PBE0-1/3 run on monoclinic Se4 Te1 Zr1 in C2/m, +1.5% equibiaxial strain in (100) finished: computed Eg = 2.03 eV
rev-vdW-DF2 run on TaMo2Se6 in Cm, -2.4% biaxial strain in the (001) plane finished: computed Eg = 0.00 eV
vdW-DF-cx run on orthorhombic Au1 In4 Pd1 Sr2 in Amm2 finished: computed Eg = 0.00 eV
HSE run on monoclinic Nb1 O5 Ta1 in Cm, applied [001]–[010] shear of +3% finished: computed Eg = 4.38 eV
r²SCANh run on hexagonal Xe in P63/mmc finished: computed Eg = 7.54 eV; vs measured: Xe (Fm-3m): band gap = 9.33 eV (limit of the j=3/2 exciton series)
HSE run on BaIrGeO6 in P312, +2% biaxial strain in the (0001) plane (remark: doubtful) finished: computed Eg = 1.03 eV
GGA-PBEsol run on TiNi2Si6 in Immm finished: computed Eg = 0.00 eV
HISS run on tetragonal Cu1 Dy2 Ga1 in P4/mmm, uniaxially strained by -0.75% along [001] (remark: not the ground state) finished: computed Eg = 0.00 eV
r²SCAN+rVV10+SOC run on Au7Ni2 in P-31m, -1% uniaxial strain along [1-100] finished: computed Eg = 0.00 eV
HSE run on trigonal Mo2 O8 Zr1 in P-3m1 finished: computed Eg = 4.54 eV
HSE run on NiCo6In in P4/mmm finished: computed Eg = 0.00 eV
HSE run on rhombohedral Cs1 Gd4 Rb3 S8 in R-3m finished: computed Eg = 2.94 eV
DSH run on trigonal K6 O1 Se2 in P-3m1 finished: computed Eg = 3.86 eV
HSE run on C6H28N6S6Ge2 in P-1 finished: computed Eg = 3.78 eV
HSE run on orthorhombic Br4 Mn1 Rb2 in Fmmm finished: computed Eg = 4.49 eV
r²SCAN run on tetragonal Ba2 Ca1 Ru1 Se6 in I4/m, +2.4% equibiaxial strain in (001) finished: computed Eg = 0.00 eV